First-principles data

When rhombohedral AgBiSeTe (space group R3m, #160) (under biaxial strain of -2.4% in the (11-20) plane) is calculated with HSE06@PBE, the calculated energy band gap is 1.09 eV.
We ran HSE06@PBE on Si2GeO6 (space group C222) (-1.6% biaxial strain in the (001) plane) and found that its calculated energy band gap is 6.56 eV.
We ran LDA on orthorhombic LiFe2ZnAs2 (space group Pmma, #51) (under biaxial strain of +1% in the (001) plane) and found that its calculated energy band gap is 0.00 eV.
We ran GGA-PBEsol on trigonal TiMoN2 (space group P-3m1, #164) (at a pressure of 10 GPa) and found that its calculated energy band gap is 0.00 eV.
We ran LAK on ThCr2Si2-type BaCo2As2 (magnetic moments reversed on every other (001) plane) and found that its calculated energy band gap is 0.00 eV. In experiments on BaCo2As2 (I4/mmm), the band gap is 0 eV (metallic, no gap).
We ran r²SCAN+rVV10 on dyscrasite (Ag3Sb) (space group Pmm2, #25) (+2% uniaxial strain parallel to [001]) and found that its calculated energy band gap is 0.00 eV. When unstrained Ag3Sb (phase not stated) is measured, the band gap is 0 eV (metallic, no gap).
When monoclinic CuAlCl2Br2 (space group Cm, #8) is calculated with r²SCAN, the calculated energy band gap is 2.01 eV. Experimentally, CuAlCl2Br2 (alloy, P-42c) has an optical gap of 4.39 eV (diffuse reflectance onset).
We ran LDA on monoclinic ScInN2 (space group C2/m, #12) and found that its calculated energy band gap is 1.37 eV.
When tetragonal HfGeZrTiO8 (space group I-4, #82) (under biaxial strain of +0.8% in the (001) plane) is calculated with GLLB-SC, the calculated energy band gap is 5.49 eV.
When tetragonal PbAl2HfO6 (space group P4/mmm, #123) is calculated with HSEsol, the calculated energy band gap is 3.20 eV.
We ran GLLB-SC on rhombohedral In2O3 (space group R3m, #160) and found that its calculated energy band gap is 2.01 eV. Experimentally, In2O3 (Ia-3) has a band gap of 2.72 eV (single crystal, indirect, optical absorption).
We ran GGA-PBEsol on double perovskite Ba2MgWO6 (space group Fm-3m, #225) (under biaxial strain of +0.8% in the (001) plane) and found that its calculated energy band gap is 2.82 eV.
When orthorhombic MgGeP2 (space group Pna2_1, #33) is calculated with PBE0@PBE, the calculated energy band gap is 2.76 eV. When MgGeP2 (sphalerite, F-43m) is measured, the band gap is 2.0 eV.
When cubic Ba2PbSnO6 (space group Fm-3m, #225) (at a pressure of 6 GPa) is calculated with WC, the calculated energy band gap is 0.00 eV.
We ran HSEsol on rhombohedral Al2PSb (space group R3m, #160) (at a pressure of 2 GPa) and found that its calculated energy band gap is 1.08 eV.
When rhombohedral Zn2HfSnO6 (space group R3, #146) (under biaxial strain of -1.6% in the (10-10) plane) is calculated with HSE06@PBE, the calculated energy band gap is 4.37 eV.
When tetragonal Mg2SSe (space group P-4m2, #115) (ε = +1% along [110], all other strain components zero) is calculated with PBE0@PBE, the calculated energy band gap is 4.45 eV.
When a nanosheet of HfMoS4 (isotropic in-plane strain of +0.75%) is calculated with LDA, the calculated energy band gap is 0.00 eV.
When monoclinic FeNiP2I2 (space group Pm, #6) (at a pressure of 6 GPa) is calculated with r²SCAN+rVV10, the calculated energy band gap is 0.00 eV.
When trigonal CaHfMoO6 (space group P312, #149) is calculated with LDA, the calculated energy band gap is 2.57 eV.
We ran HSE06@PBE on fluorite-type BaF2 and found that its calculated energy band gap is 8.64 eV. Experiment gives it a band gap of 10.6 eV (probably a direct gap, at 298 K, by two-photon absorption).
We ran HSE06@PBE on Ge8S2Se5Te (space group Pm) (-1% uniaxial strain along [100]) and found that its calculated energy band gap is 1.00 eV.
We ran MS2 on cubic TaP (space group Fm-3m, #225) and found that its calculated energy band gap is 0.00 eV. Measurements on TaP (I41md) find a band gap of 0 eV (metallic, no gap).
When tetragonal VF2Cl (space group P4/mmm, #123) (under biaxial strain of +1% in the (110) plane) is calculated with GGA-PBE, the calculated energy band gap is 0.00 eV.
We ran r²SCAN0 on Hf2PtNiGe2 (space group P-4m2) (+2% biaxial strain in the (001) plane, other dimensions held) and found that its calculated energy band gap is 1.32 eV.
We ran rSCAN on trigonal ScIn3N4 (space group P3m1, #156) and found that its calculated energy band gap is 0.95 eV.
We ran GFN1-xTB (tight binding) on Mo4S3Se5 (space group P3m1) (remark: doubtful: it relaxed to a cell whose proportions differ from the given one's by over 8%) and found that its calculated energy band gap is 0.61 eV.
When a nanosheet of Bi2Se3 is calculated with WC, the calculated energy band gap is 0.84 eV.
We ran LDA on tetragonal Sc6HgAlC2 (space group P4/mmm, #123) (under biaxial strain of -2.25% in the (001) plane) and found that its calculated energy band gap is 0.00 eV.
We ran HSE06@PBE on monoclinic MoSTe (space group Pm, #6) and found that its calculated energy band gap is 0.89 eV.
We ran HSE06@PBE on monoclinic CdZnSSe (space group Cm, #8) and found that its calculated energy band gap is 1.90 eV. As measured, Cd0.5Zn0.5S0.5Se0.5 (wurtzite, P63mc) has a band gap of 2.43 eV (film, 300 K, optical transmission).
When trigonal HfTiTaN3 (space group P-3m1, #164) (under biaxial strain of -1.5% in the (0001) plane) is calculated with LDA, the calculated energy band gap is 0.00 eV.